## cubic Rb2S, -3% biaxial strain in the (001) plane
r2SCAN results
remark: without LO-TO splitting
highest Γ-point phonon frequency: 162 cm⁻¹

## β-quartz-type BeF2
PBE0@PBE results
computed min. direct gap: 11.22 eV

## TaNbO5 [#6]
LDA results
remark: doubtful
shortest Ta nearest-neighbour distance: 1.905 Å
maximum distance from Ta to its first-shell neighbors: 2.136 Å

## δ′-LiAl3 [#221]
PBE results
computed VBM–CBM gap: 0.00 eV

## Co2Ge [#62]
PBEsol results
volume: 11.1 Å³/atom

## Ga5AlP4As2 [Cm]
GFN1-xTB (tight binding) results
volume: 22.6 Å³/atom

## CoAl2O4 spinel, -3.6% uniaxial strain along [110]
LDA results
maximum site-projected spin moment: 2.424 Bohr magnetons
strain energy per atom: 10.35 meV/atom
longitudinal stress in uniaxial tension (+) or compression (−): -9.846 GPa
experiment: unstrained CoAl2O4 (spinel, Fd-3m): ordered moment 1.9 μB (for Co, 3 K, neutron powder diffraction)

## Co3NiAl4 [R3]
PET-OMat-S (machine-learned potential) results
remark: without LO-TO splitting
highest Γ-point phonon frequency: 396 cm⁻¹

## CaMgAsI [#25], +2% biaxial strain in the (001) plane
PET-OMat-S+D3(BJ) (machine-learned potential) results
remark: without LO-TO splitting
highest Γ-point phonon frequency: 331 cm⁻¹

## rock-salt CdO, +1.6% uniaxial strain along [110]
PBE results
remark: without LO-TO splitting
highest Γ-point phonon frequency: 251 cm⁻¹
experiment: unstrained CdO (rocksalt, Fm-3m): highest zone-centre phonon 262 cm⁻¹ (infrared measurements)

## fcc Ag
PBEsol results
average electron speed at the Fermi level: 14.14 10⁵ m/s
VRH shear modulus G: 35.65 GPa
Young's modulus (Voigt–Reuss–Hill average): 97.26 GPa
elastic constant C11: 144.6 GPa
elastic constant C12: 106.7 GPa
elastic constant C44: 54.33 GPa
experiment: shear modulus 30.3 GPa (293 K, isotropic aggregate), Young's modulus 82.7 GPa (fcc), C11 120 GPa (fcc, single crystal, 298 K), C12 93 GPa (single crystal, 300 K), C44 46.12 GPa (fcc, single crystal, 300 K)

## ordered In0.5Ga0.5As [#156]
PBEsol results
volume: 26.0 Å³/atom